HSE06 gives anti-ReO3 cuprous nitride (+1.5% uniaxial deformation along [111]) a cell length a of 3.822 Å, a density ρ of 6.089 g cm⁻³, an average nearest-neighbour interatomic distance of 1.911 Å, a shortest N–neighbor distance in the first coordination shell of 1.911 Å, a largest N–ligand distance in the first coordination shell of 1.911 Å and an average Poisson strain of -0.608 %. In experiments on unstrained Cu3N (Pm-3m), the density is 5.84 g/cm³ (298 K). In experiments on unstrained Cu3N (anti-ReO3, Pm-3m), a = 3.82 Å.
r2SCAN+D3(BJ) predicts that CuCdI3 [C2/m] (remark: doubtful) has a hole effective mass (harmonic mean over directions) of 1.290 m₀.
MACE-MPA-0 (machine-learned potential) gives ReSTe [F-43m] a V/N of 21.9 A^3/atom. Experiment gives ReSTe (F-43m) a volume of 21.11 Å³/atom (296 K, diffraction).
r²SCAN predicts that LiY2AuO2Te2 [P-4m2] has a density ρ of 7.009 g cm⁻³, an average nearest-neighbour interatomic distance of 2.540 Å, a cell length a of 4.036 Å, a lattice parameter c of 9.727 Å and an average distance from the Y site to its 4 nearest neighbors of 2.273 Å.